Compound & Symmetry & Case & Theory & Result & measured \\
\hline
MgGa2O4 & Cmcm & - & LDA & calculated band gap 2.88 eV & - \\
PbO & Imm2, #44 & +0.8% biaxial strain in the (001) plane & B1WC & calculated E_g (direct) 2.469 eV & unstrained PbO (P4/nmm): smallest direct gap 2.84 eV (300 K, optical absorption) \\
B2 CoFe & Pm-3m, #221 & +1.2% biaxial strain in the (110) plane & r2SCAN & minimum optical phonon frequency ω_min at the Γ point (imaginary modes negative) 263.9 cm^-1 & - \\
TiAgAl5 & P4/mmm, #123 & - & PBEsol & bulk modulus 98 GPa & - \\